We ran PBE0 on a neutral F interstitial (Fᵢ) in orthorhombic NaLaHf₂O₆ [Imm2, orthorhombic] (30-atom supercell) (remark: doubtful) and found that its calculated largest gap near E_F is 3.493 eV.
We ran evGW0@PBEsol on Sb at the P position (SbP) (next to 3 B) in rhombohedral Al₂B₃P₄As [R3m, rhombohedral] (1 out of 16) and found that its calculated largest gap near E_F is 1.191 eV and its calculated energy gap between occupied and unoccupied states is 1.191 eV.
We ran DD-RSH-CAM on trigonal Pb₂GeBr₆ [P3̄1m, trigonal] and found that its calculated largest gap near E_F is 3.590 eV and its calculated energy gap between occupied and unoccupied states is 3.590 eV.
When tetragonal FrInO₂ [I4̄2d, tetragonal] is calculated with HSE06 hybrid DFT, the calculated largest gap near E_F is 3.096 eV and the calculated energy gap between occupied and unoccupied states is 3.096 eV.
We ran RS-DDH on a neutral vacancy on the Zr sublattice (VZr) in trigonal ZrSn₂Se₆ [P3̄m1, trigonal] (36-atom supercell) and found that its calculated largest gap near E_F is 0.406 eV and its calculated energy gap between occupied and unoccupied states is 0.063 eV.
When a neutral Ge vacancy in YLuGe2O7 [C2] (33-atom cell) is calculated with DFT (PBEsol), the calculated largest gap near E_F is 2.666 eV and the calculated energy gap between occupied and unoccupied states is 0.033 eV.
When Sn at the Si position (SnSi) in rhombohedral ZnIn₂SiO₆ [R3̄, rhombohedral] (1 out of 4) is calculated with evGW@r²SCAN, the calculated largest gap near E_F is 3.357 eV and the calculated energy gap between occupied and unoccupied states is 3.357 eV.
We ran TASK on Y2C3N6 [R-3c] and found that its calculated largest gap near E_F is 5.366 eV and its calculated energy gap between occupied and unoccupied states is 5.366 eV.
We ran DSH on a neutral vacancy on the O sublattice (VO) (site 3 of 5) in monoclinic Lu₂AlNbO₇ [Cm, monoclinic] (33-atom supercell) and found that its calculated largest gap near E_F is 4.407 eV and its calculated energy gap between occupied and unoccupied states is 4.407 eV.
When a neutral P-on-In antisite (next to 4 As) in In2Ga5P2As5 [Imm2] (28-atom cell) is calculated with PBE0, the calculated largest gap near E_F is 1.271 eV and the calculated energy gap between occupied and unoccupied states is 1.271 eV.
When Ca at the K position (CaK) in monoclinic KTaO₃ [C2/c, monoclinic] (1 out of 8) is calculated with DD-r²SCANH, the calculated largest gap near E_F is 3.645 eV, the calculated energy gap between occupied and unoccupied states is 3.032 eV, the net spin magnetic moment per cell is 1 Bohr magnetons and the max. atomic spin moment m_s is 0.222 Bohr magnetons. In experiments on undoped KTaO3 (perovskite, Pm-3m), the band gap is 3.5 eV (approximate).
We ran r²SCAN+rVV10 on rhombohedral LuGaB₂O₆ [R3̄, rhombohedral] and found that its calculated largest gap near E_F is 5.553 eV and its calculated energy gap between occupied and unoccupied states is 5.553 eV.
We ran PBE0 on monoclinic Ca₂In₄O₇N [Cm, monoclinic] (small pair separation) (remark: doubtful) and found that its calculated largest gap near E_F is 2.183 eV.
We ran r2SCAN meta-GGA on neutral antisite Ba on the La sublattice (BaLa) in monoclinic BaLaAuTe₃ [P2₁/m, monoclinic] (24-atom supercell) (remark: doubtful) and found that its calculated largest gap near E_F is 0.794 eV.
When Ag at the Zn position (AgZn) (site 6 of 6) in monoclinic CdZn₃S₂Te₂ [Cm, monoclinic] (1 out of 12) is calculated with HSE06 hybrid DFT, the calculated largest gap near E_F is 1.112 eV and the calculated energy gap between occupied and unoccupied states is 0.000 eV.
We ran HSE06 hybrid DFT on triclinic Mo₂RuSe₄ [P1̄, triclinic] and found that its calculated largest gap near E_F is 0.958 eV and its calculated energy gap between occupied and unoccupied states is 0.958 eV. When Mo2RuSe4 (Chevrel phase, R-3) is measured, the band gap is 1.3 eV.
When Br at the I position (BrI) in cubic Fr₂YInI₆ [Fm3̄m, cubic] (1 out of 24) is calculated with DD-r²SCANH, the calculated largest gap near E_F is 4.125 eV and the calculated energy gap between occupied and unoccupied states is 4.125 eV.
When neutral antisite Zn on the Mg sublattice (ZnMg) (site 2 of 3) in trigonal Mg₃CdZn₄O₈ [P3m1, trigonal] (48-atom supercell) is calculated with CAM-B3LYP, the calculated largest gap near E_F is 5.138 eV and the calculated energy gap between occupied and unoccupied states is 5.138 eV.
We ran DD-RSH-CAM on As at the O position (AsO) in columbite TiO₂ (1 out of 32) (remark: doubtful) and found that its calculated largest gap near E_F is 2.004 eV. Experiment gives TiO2 (Pbcn) an optical gap of 3.18 eV (nanostructure, roughly, taken as an indirect gap, at an unstated temperature, by EELS and diffuse reflectance, on a nanocrystalline powder).
When a neutral Xe interstitial (Xeᵢ) in trigonal CaInVF₆ [P312, trigonal] (27-atom supercell) is calculated with HSE06 hybrid DFT (remark: doubtful), the calculated largest gap near E_F is 2.849 eV.
We ran HSE06 hybrid DFT on Li2PbF6 [R3] (remark: doubtful) and found that its calculated largest gap near E_F is 5.505 eV.
When a neutral Ga-on-In antisite (site 2 of 3) in ScIn6GaN8 [C2/m] (32-atom cell) is calculated with r²SCAN+rVV10, the calculated largest gap near E_F is 0.809 eV and the calculated energy gap between occupied and unoccupied states is 0.809 eV.
When CsRbCd2P2 [P-3m1] is calculated with DD-RSH-CAM, the calculated largest gap near E_F is 1.046 eV and the calculated energy gap between occupied and unoccupied states is 1.046 eV.
We ran HSE06+D3(BJ) on trigonal In₄Ga₄S₃Se₅ [P3m1, trigonal] and found that its calculated largest gap near E_F is 1.473 eV and its calculated energy gap between occupied and unoccupied states is 1.473 eV.